Computed values

rhombohedral ZnAl4As4Se (space group R3m), (0001) face by DFT-r2SCAN => surface energy 0.9 J/m2
rhombohedral Ba2Pb(AsO4)2 (space group R-3m) by DFT-r2SCAN => volume 15 Å³/atom
Sr3Ge2O7 (space group P-1) by r2SCAN+rVV10 => volume 17 Å³/atom
cubic Eu3CdO (space group Pm-3m) by DFT-r2SCAN => largest atomic moment 6.75 μB, magnetisation 2.05 T, size of the spin polarisation at Fermi level 51 %, lead of parallel spins over the best other order 20 meV per magnetic atom
orthorhombic LiCuFeO4 (space group Imma) by DFT-r2SCAN => computed least direct gap 0.74 eV
orthorhombic LiAuS (space group Fddd) by DFT-r2SCAN => electronic permittivity by r2SCAN 6.42
Dy3Se4 (space group I-43d), (332) surface by r2SCAN+rVV10 => surface energy 0.8 J/m2
tetragonal Li5Sn2Bi (space group I4/mmm) by r2SCAN+rVV10 => bulk modulus 36 GPa
orthorhombic LaZn3As3 (space group Pnma) by r2SCAN+rVV10 => shear modulus 41 GPa, Young's modulus 104 GPa
wurtzite-stannite Ag2HgSnS4, neutral vacant silver site by r2SCAN+rVV10 => change of the net moment by a vacancy 0.00 μB
Hf2N (space group Pnnm), no spin by DFT-r2SCAN => volume 15 Å³/atom
Ag2HgSnTe2S2 (space group C2), (100) surface by the study of adsorption in HSE06+D4 (starting from r2SCAN+rVV10's structures) => adsorption energy of CO by HSE06+D4 -0.19 eV
orthorhombic Li5ScO4 (space group Pbca) by DFT-HSE06 => computed least direct gap 6.28 eV
triclinic Ag16PdSn7Se16S8 (space group P1) by r2SCAN+rVV10 => shear modulus 10 GPa, Young's modulus 28 GPa
tetragonal Y4ScN4 (space group I4/m) by DFT-r2SCAN => formation energy -1.7 eV/atom
cubic ZnSc2S4 (space group Fd-3m), (111) face by DFT-r2SCAN => surface energy 0.8 J/m2
trigonal Ni2Te (space group P-3m1) by DFT (LDA) => bulk modulus 66 GPa
orthorhombic ScFe4Si2 (space group Pnnm) by DFT-r2SCAN => volume 13 Å³/atom
cubic V9Fe3Ga4 (space group P-43m), elements: metals by DFT-r2SCAN => energy of the cheapest swap of two unlike atoms -0.45 eV
monoclinic Ca2GaSnN (space group P21/m) by DFT-HSE06 => computed band gap 0.0 eV
SmVO3 (space group Pnma) by r2SCAN+U+rVV10 => formation energy -3.3 eV/atom
orthorhombic Hf3Zn11 (space group Cmmm), (010) face, slab: large by BEEF-vdW, on RPBE's structures => adsorption energy of H by BEEF-vdW 0.27 eV, adsorption energy of N by BEEF-vdW -0.30 eV, adsorption energy of H less that of N by BEEF-vdW 0.58 eV
monoclinic UHfNb2C4 (space group P2/m) by DFT-r2SCAN => density 10.85 g/cm³, energy above competing phases 11 meV/atom, cohesive energy 7.60 eV/atom, states at Fermi level 0.46 per eV per atom
tetragonal RaSc2O2 (space group I4/mmm), (103) face by r2SCAN+rVV10 => work function 2.7 eV
In2TeSe (space group P-6m2) by HSE06+D3 => volume 31 Å³/atom
triclinic ordered SrZr0.75Ti0.25O3 (space group P-1) by r2SCAN+rVV10 => volume 13 Å³/atom
tetragonal AgZn2AlSe4 (space group I-42m), (101) face by DFT-r2SCAN => surface energy 0.5 J/m2
triclinic Pd8GeSe15O40 (space group P1) by HSE06+D3 => volume 14 Å³/atom
monoclinic Y2FeGe4 (space group P21) by DFT-r2SCAN => largest atomic moment 2.16 μB, magnetisation 0.00 T, size of the spin polarisation at Fermi level 0.00 %, lead of parallel spins over the best other order -29 meV per magnetic atom
BaGd2Te4 (space group Pnma) by DFT-r2SCAN => volume 37 Å³/atom [experiment: volume 35.64 Å³/atom (diffraction)]
FeVMoO7 (space group P-1), ion: Cu, by: interstitial, directions: 1 by a learned potential (on structures that it relaxed and DFT didn't) => migration barrier for interstitial Cu along the easiest path, by a learned potential 1.157 eV
orthorhombic Er4AlS2 (space group Cmcm), neutral vacant sulfur site, under sulfur-rich conditions by DFT-r2SCAN => formation energy 5.0 eV